1. titanium(IV) oxide(B) (C2/m, #12), Pd at the Ti position (Pd_Ti) (5-fold site), 1 in 12: r2SCAN computed widest gap near the Fermi level 2.189 eV, computed gap between filled and empty levels 2.189 eV; vs experiment: TiO2 (TiO2 (B), C2/m): band gap 3.0 eV (n-type)
2. NiIrRa2O6 (Fm-3m, #225), neutral O vacancy (V_O), 30-atom cell: HSE06 computed widest gap near the Fermi level 0.504 eV, computed gap between filled and empty levels 0.222 eV, net spin moment of the cell 13 μB, largest spin moment on one atom 1.793 μB
3. γ-Y2Si2O7 (P21/c), Ti substituting for Y, 1 in 8: DD-r²SCANH (remark: doubtful) computed widest gap near the Fermi level 5.652 eV
4. WMo3S3Se5 (Cm): HSE06+D3(BJ) computed widest gap near the Fermi level 1.414 eV, computed gap between filled and empty levels 1.414 eV
5. AlK3O3 (C2/m, #12), Ge at the Al position (Ge_Al), 1 in 4: r²SCAN+rVV10 computed widest gap near the Fermi level 2.175 eV, computed gap between filled and empty levels 0.617 eV
6. Zn2BaSi2O7 (Cmcm, #63), Hg at the Zn position (Hg_Zn), 12.5% Hg: PBEsol computed widest gap near the Fermi level 2.825 eV, computed gap between filled and empty levels 2.825 eV
7. SrCaSiO4 (P21/m), neutral Li interstitial, 28-atom cell: HSE06 computed widest gap near the Fermi level 6.000 eV, computed gap between filled and empty levels 0.000 eV
8. InGaAl3As5 (Cm), neutral As vacancy (site 4 of 5), 30-atom cell: HSE06 (remark: doubtful: a missing or small moment may come from starting with too little spin, or none) computed widest gap near the Fermi level 0.838 eV, net spin moment of the cell 0.000 μB, largest spin moment on one atom 0.000 μB
9. Al2Ru (I4/mmm, #139): HSE06 computed widest gap near the Fermi level 0.443 eV, computed gap between filled and empty levels 0.443 eV; vs experiment: Al2Ru (Fddd): band gap 0.3 eV (polycrystal, 95% dense, Arrhenius fit of resistivity above 500 K)
10. Al4ScN5 (I-4m2, #119), neutral Sc vacancy (V_Sc), 50-atom cell: DD-r²SCANH (remark: doubtful) computed widest gap near the Fermi level 1.766 eV; vs experiment: Al0.8Sc0.2N (alloy, P63mc): band gap 5.0 eV (film, absorption edge from spectroscopic ellipsometry)
11. chalcopyrite lithium aluminum ditelluride, Cd at the Al position (Cd_Al), 1 in 16: HSE06 computed widest gap near the Fermi level 2.974 eV, computed gap between filled and empty levels 0.000 eV
12. RhHgF6 (R-3, #148): PBE0 (remark: doubtful) computed widest gap near the Fermi level 2.849 eV
13. zircon-type yttrium vanadate: PBEsol computed widest gap near the Fermi level 2.884 eV, computed gap between filled and empty levels 2.884 eV; vs experiment: optical gap 4.0 eV (absorption edge, approximate)
14. Sc2YN3 (P21/m, #11): mBJ computed widest gap near the Fermi level 0.997 eV, computed gap between filled and empty levels 0.997 eV
15. Ba4Ta2O9 (P63/m): B3PW91 computed widest gap near the Fermi level 5.952 eV, computed gap between filled and empty levels 5.952 eV
16. SnRhMnTi (F-43m, #216), neutral Rh on the Mn site (Rh_Mn), 32-atom cell: HSE06 computed widest gap near the Fermi level 0.378 eV, computed gap between filled and empty levels 0.378 eV